According to DFT (r2SCAN), Li2IrGa [F-43m] has a mean atomic volume of 13.1 Å³ per atom. Measurements on Li2IrGa (Fm-3m) find a volume of 13.77 Å³/atom (diffraction). According to DFT (r2SCAN), Hg6Cd30O35Cl [Pm] (no spin) has a crystal density of 8.85 g cm⁻³, an E_coh of 2.95 eV per atom and a N(E_F) of 0.022 per eV per atom. According to HSEsol, PbSn3Te4 [R3m] (treated as non-magnetic) has a theoretical bandgap energy of 0.28 eV. According to hybrid DFT (HSE06), Cu2MgSiSe3S [Cm] has a theoretical E_g^dir of 2.22 eV, a theoretical band gap with SOC of 2.19 eV, a crystal density of 4.36 g cm⁻³ and an energy relative to the most stable decomposition products of 7 meV per atom. At the DFT (r2SCAN) level, TcFe8 [Fmmm] shows a mean atomic volume of 12.1 Å³ per atom. At the r²SCAN+rVV10 level, the S interstitial in Cd5TeSe4 [P3m1] shows a binding energy (BE) of one additional S atom of -0.94 eV, a ΔV_rel(S_i) of 13.3 Å³ and a net cell magnetic moment change ΔM for one added S atom of 0.00 Bohr magnetons. According to DFT (r2SCAN), ScTl3 [Pm-3m] has a magnetic moment per atom of 0.00 μB per atom. At the r²SCAN+rVV10 level, Sc7Si2Te2(011) surface [Imm2] shows a surface energy of 1.05 J/m².